Q: What does PET-OMAD-S (machine-learned potential) give for CdTe2Zn (space group R3m)?
A: The mean atomic volume is 31.1 Å³ per atom.

Q: What does DFT-PBEsol give for S5Se3Sn4 (space group Cm) (under uniaxial strain of -0.8% in the [100] direction)?
A: The mean atomic volume is 24.3 Å³ per atom.

Q: What does CHGNet 0.3.0+D3(BJ) (machine-learned potential) give for InN3Sc2 (space group P-3m1) (under uniaxial strain of -1% in the [0001] direction)?
A: The mean atomic volume is 11.5 Å³ per atom.

Q: What does PET-OMat-S+D3(BJ) (machine-learned potential) give for neighborite (F3MgNa) (biaxially strained by +2.25% in the (001) plane)?
A: The mean atomic volume is 11.7 Å³ per atom.
In experiments on unstrained F3MgNa (Pnma), the volume is 11.31 Å³/atom (diffraction).

Q: What does MACE-MPA-0 (machine-learned potential) give for IK (space group Fm-3m)?
A: The mean atomic volume is 46.1 Å³ per atom.
Experimentally, it has a volume of 43.78 Å³/atom (diffraction).

Task: estimate the PBEsol+D3(BJ) result for rock-salt CSi.
Answer: mean atomic volume 8.1 Å³ per atom
Measurements on CSi (R3m) find a volume of 10.35 Å³/atom (diffraction).

Q: What does DFT-PBE give for F4H3K (space group R-3c)?
A: The mean atomic volume is 13.0 Å³ per atom.
When it is measured, the volume is 11.86 Å³/atom (diffraction).

Q: What does DFT-PBEsol give for O4Zn3 (space group Fd-3m)?
A: The mean atomic volume is 10.6 Å³ per atom.

Task: estimate the DFT-PBEsol result for BrClIKPb (space group Pmmm).
Answer: mean atomic volume 41.2 Å³ per atom

Task: estimate the PET-OMat-S (machine-learned potential) result for fcc Cu (under uniaxial strain of +1.6% in the [110] direction).
Answer: mean atomic volume 11.8 Å³ per atom
In experiments on unstrained Cu (Fm-3m), the volume is 11.50 Å³/atom (diffraction).

Task: estimate the DFT (LDA) result for β-N4Sn3 (space group P6_3/m).
Answer: mean atomic volume 15.9 Å³ per atom

Task: estimate the DFT-PBEsol result for HfO6Pb2Ti (space group P4/mmm).
Answer: mean atomic volume 13.0 Å³ per atom

Task: estimate the DFT (LDA) result for BaHf2O6Sn (space group Pmm2).
Answer: mean atomic volume 13.8 Å³ per atom

Task: estimate the DFT-PBEsol result for NbMoCo4 (space group F-43m) (+1% uniaxial strain along [111]).
Answer: mean atomic volume 11.9 Å³ per atom

Q: What does DFT-PBE give for α-Ge?
A: The mean atomic volume is 23.9 Å³ per atom.
In the lab, it shows a volume of 22.64 Å³/atom (298 K, diffraction).

Q: What does DFT-PBEsol give for RbLiTe2 (space group P63/mmc) (at 1.5 GPa)?
A: The mean atomic volume is 33.6 Å³ per atom.

Task: estimate the PET-MAD-S 1.6 (machine-learned potential) result for CdPb5Te6 (space group C2/m) (under uniaxial strain of +3% in the [010] direction).
Answer: mean atomic volume 34.2 Å³ per atom

Task: estimate the DFT (LDA) result for zinc-blende GeSi.
Answer: mean atomic volume 20.6 Å³ per atom

Task: estimate the PBE+U result for Ba2GdHg10Zn (space group Immm).
Answer: mean atomic volume 27.9 Å³ per atom

Task: estimate the DFT-PBEsol result for ZrSi3C2Ge2 (space group R3m).
Answer: mean atomic volume 14.8 Å³ per atom

Q: What does DFT-r2SCAN give for fluorite-type CrH2 (remark: not the ground state; doubtful)?
A: The mean atomic volume is 6.9 Å³ per atom.

Q: What does PET-OMat-S+D3(BJ) (machine-learned potential) give for Mg6S7Zn (space group R-3m) (biaxially strained by -1.5% in the (0001) plane)?
A: The mean atomic volume is 16.6 Å³ per atom.

Task: estimate the PET-OMat-S (machine-learned potential) result for InN2Sc (space group Cmmm).
Answer: mean atomic volume 12.3 Å³ per atom

Task: estimate the PET-MAD-S 1.6 (machine-learned potential) result for cassiterite (O2Sn) (biaxially strained by -1.2% in the (110) plane).
Answer: mean atomic volume 11.9 Å³ per atom
In experiments on unstrained O2Sn (P42/mnm), the volume is 11.91 Å³/atom (diffraction).

Task: estimate the MACE-MPA-0 (machine-learned potential) result for C14 Mn2Zr (space group P6_3/mmc).
Answer: mean atomic volume 14.5 Å³ per atom

Task: estimate the DFT-PBE result for Co (space group Fm-3m).
Answer: mean atomic volume 11.0 Å³ per atom
Experimentally, it has a volume of 11.17 Å³/atom (diffraction).

Q: What does DFT-PBE give for CaO4SrV (space group I4mm)?
A: The mean atomic volume is 12.7 Å³ per atom.

Task: estimate the GFN1-xTB (tight binding) result for Al3AsP2 (space group P3m1) (biaxially strained by -0.8% in the (0001) plane).
Answer: mean atomic volume 21.2 Å³ per atom

Task: estimate the DFT (LDA) result for rock-salt ClK.
Answer: mean atomic volume 28.1 Å³ per atom
When ClK (Fm-3m) is measured, the volume is 31.08 Å³/atom (298 K, diffraction).

Task: estimate the PET-OMAD-S (machine-learned potential) result for N2ScY (space group C2).
Answer: mean atomic volume 12.7 Å³ per atom

Task: estimate the DFT (LDA) result for AlAsGaIn2Sb3 (space group Amm2).
Answer: mean atomic volume 29.2 Å³ per atom

Q: What does DFT-PBE give for Ge3LaRh (space group I4mm)?
A: The mean atomic volume is 20.2 Å³ per atom.